Computed values

Pd5NiTe6 [P-3m1] (-1.5% uniaxial strain along [0001]) was studied in GGA-PBE, where its electronic DOS in a window of about ±0.4 eV centered on the Fermi energy equals 0.583 states/eV per atom, its strain-induced change in total energy equals 1.528 meV per atom and its σ (uniaxial, tension positive) equals -1.544 GPa. Within r²SCAN, ruthenium boride (Ru2B3) [P6_3/mmc] ((10-10) biaxial strain, ε = +2%) is found to have a volume per atom of 9.6 Å³/atom. Measurements on unstrained Ru2B3 (P63/mmc) find a volume of 9.36 Å³/atom (diffraction). Within GFN1-xTB (tight binding), SnSi2 [Imm2] is found to have a wavenumber of the lowest-lying optical phonon at the Brillouin zone centre (negative if imaginary) of 41.38 cm^-1. ordered TiSi0.625Ge0.375 [P2/m] (+3% uniaxial strain parallel to [001]) was studied in GGA-PBEsol, where its volume per atom equals 14.8 Å³/atom. C3Nb3SiTi [P3m1] was studied in GGA-PBEsol, where its electronic DOS in a window of about ±0.4 eV centered on the Fermi energy equals 0.393 states/eV per atom. Within GGA-PBEsol, GeIrNiSi [Pm] ((001) biaxial strain, ε = -2.25%) is found to have an electronic DOS in a window of about ±0.2 eV centered on the Fermi energy of 0.338 states/eV per atom, a strain-induced change in total energy of 13.70 meV per atom and a direction-averaged in-plane stress σip (positive for tension) of -7.168 GPa. Within GGA-PBEsol, VSiCSn [P3m1] (remark: doubtful: it includes the strain energy of another functional's geometry) is found to have a formation enthalpy of 0.74 eV/atom. Within LDA, cubic lead titanate [Pm-3m] (Pmmm initial structure) is found to have a formation enthalpy of -2.57 eV/atom. In experiments on PbTiO3 (P4mm), the formation enthalpy is -1195 kJ/mol (298 K). MgGePBi [R3m] (+1.6% uniaxial strain along [1-100], other dimensions held) was studied in PBE+D3(BJ) (remark: doubtful), where its electronic DOS in a window of about ±0.2 eV centered on the Fermi energy equals 0.248 states/eV per atom. Within TPSS, δ′-NbN [P63/mmc] (remark: doubtful: it includes the strain energy of another functional's geometry) is found to have an energy relative to wurtzite of -462.5 meV per atom. Within GGA-PBEsol, copper gallium iodide (CuGaI4) [I-4] ((001) biaxial strain, ε = +0.75%) is found to have a hole effective mass (harmonic mean over directions) of 0.755 m₀, a strain-induced change in total energy of 0.063 meV per atom and a direction-averaged in-plane stress σip (positive for tension) of 0.059 GPa. InGa3Al3P7 [Cm] was studied in PET-OMAD-S (machine-learned potential), where its formation enthalpy equals -0.44 eV/atom. Within GGA-PBE, cesium lead mercury bromide (Cs2PbHgBr6) [P4/mmm] (pressure: 6 GPa) is found to have an electronic DOS in a window of about ±0.2 eV centered on the Fermi energy of 0.056 states/eV per atom. wurtzite Si0.5Ge0.5 [P6_3mc] was studied in PW91, where its compression modulus equals 74 GPa. A sheet of BiSbSe3 was studied in GGA-PBE, where its average electron effective mass equals 0.12 m₀. Within HSEsol, an ultrathin sheet of antimony telluride (Sb2Te3) (biaxial in-plane strain ε = -1.5%) is found to have a calculated minimum vertical band gap of 1.218 eV. GeN2OSi [Cm] (+1.5% uniaxial strain parallel to [010]) was studied in GGA-PBE, where its cell parameter a equals 5.659 Å, its lattice parameter b equals 9.338 Å, its c equals 5.038 Å, its density equals 3.611 g/cm^3, its average distance from each atom to its closest neighbor equals 1.734 Å and its d_min(Ge–first shell) equals 1.794 Å. Within r²SCAN, layered hexagonal AlN [P63/mmc] is found to have a wavenumber of the lowest-lying optical phonon at the Brillouin zone centre (negative if imaginary) of 258.6 cm^-1, a mean high-frequency relative permittivity of 4.303, a mean long-wavelength refractive index of 2.074 and a birefringence n∥ − n⊥ relative to the optic axis of 0.094. Experiment gives AlN (P63mc) an electronic permittivity of 4.6 and a refractive index of 2.15 (at 413.3 nm). Within GGA-PBE, the Fe-Pt-Pd compound Fe9Pt2Pd [P4/mmm] is found to have a cell parameter a of 3.738 Å, a c of 11.15 Å, a density of 10.65 g/cm^3 and an average distance from each atom to its closest neighbor of 2.633 Å. scandium bismuth iron oxide (ScBiFe2O6) [R3] was studied in PET-OMat-S (machine-learned potential), where its compression modulus equals 137 GPa. Within HSE06@PBE, orthorhombic magnesium silicon nitride [Pna2_1] is found to have a calculated minimum vertical band gap of 5.946 eV. When MgSiN2 (Pna21) is measured, the smallest direct gap is 6.35 eV (film, optical transmittance). Within mBJ, cubic PbHfO3 [Pm-3m] is found to have a hole effective mass (harmonic mean over directions) of 0.612 m₀. An ultrathin sheet of ordered W0.5Mo0.5Se2 was studied in PBE0@PBE, where its calculated electronic band gap equals 2.68 eV. Within GGA-PBEsol, NaLiSe2 [P63/mmc] is found to have an average electron effective mass of 0.28 m₀. Within PBE+D3(BJ), ordered W0.5Mo0.5SSe [P-6m2] ((0001) biaxial strain, ε = +3%) is found to have a volume per atom of 19.4 Å³/atom. Within PBE0@PBE, zinc lead oxide (ZnPbO2) [P4mm] is found to have a calculated electronic band gap of 2.63 eV. Within rigid-ion Morse (force field), TiSiO4 [P2/c] (at 8 GPa) is found to have a volume per atom of 9.9 Å³/atom. Within GGA-PBE, wurtzite cadmium selenide is found to have a calculated electronic band gap of 0.65 eV. When it is measured, the band gap is 1.7 eV (bulk). Within rev-vdW-DF2, ferrous chloride (FeCl2) [C2/m] ((001) biaxial strain, ε = -1.5%) (remark: not the ground state) is found to have a largest local magnetic moment (spin contribution) of 3.430 μ_B, a strain-induced change in total energy of 2.762 meV per atom and a direction-averaged in-plane stress σip (positive for tension) of -1.349 GPa. When unstrained FeCl2 (hexagonal, R-3m) is measured, the ordered moment is 4.4 μB (for Fe, neutron diffraction). alpha-SnO [P4/nmm] (+0.8% biaxial strain in the (001) plane) was studied in PBE+D3(BJ) (remark: without LO-TO splitting), where its top zone-centre optical mode equals 437 cm^-1. Within PET-OMat-S (machine-learned potential), Fe4Ni [C2/m] (-1.5% biaxial strain in the (100) plane) is found to have a volume per atom of 11.4 Å³/atom. Within PBE+U, lithium cobalt iron fluoride (Li2CoFeF7) [Imma] is found to have a calculated lowest unoccupied minus highest occupied band energy on the Brillouin-zone sampling grid (can exceed the band gap, 0 if smaller than 0.1 eV) of 1.98 eV.